PBE0@PBE run on ordered Ga0.5Al0.5N (space group P-4m2), (100) slab, slab thickness = 11.0 Å finished: ionization potential (IP) = 6.97 eV
r2SCAN+D3(BJ) run on tantalum tungsten sulfide TaWS4 (space group Pm) finished: ΔHf = -1.11 eV/atom
DFT (PBE) run on AlAs3Ga3N (space group Pm) (remark: doubtful: it includes the strain energy of another functional's geometry) finished: E_mix (ref. Ga3AlN4 and Ga3AlAs4, both Pm) = 186.1 meV/atom
DFT (PBE) run on Fe3Ni2 intermetallic (space group Fmmm), (010) slab, slab thickness = 7.6 Å finished: electron work function = 4.67 eV
PBE0@PBE run on α-quartz GeO2 (space group P3221) finished: calculated energy gap = 5.82 eV; vs expt.: band gap 6.6 eV (hexagonal, quartz type)
AM05 run on ordered In0.5Ga0.5P (space group P3m1), (11-20) slab, slab thickness = 4.0 Å finished: calculated minimum direct band gap = 2.038 eV; vs expt.: bulk In0.5Ga0.5P (alloy, F-43m): band gap 1.9 eV (295 K)
DFT (PBEsol) run on RuCo2NiSi8 (space group P4/mmm), Ga substituting for Co, 1 in 4 finished: unit cell dimension c = 5.483 angstrom, doped-site bond distance d_avg, averaged over the 8 nearest neighbours = 2.521 angstrom, change in average atomic volume = 3.931 %
DFT (PBE) run on YF3 (yttrium(III) fluoride) (space group Pnma), (010) slab, slab thickness = 10.4 Å finished: EA = 1.96 eV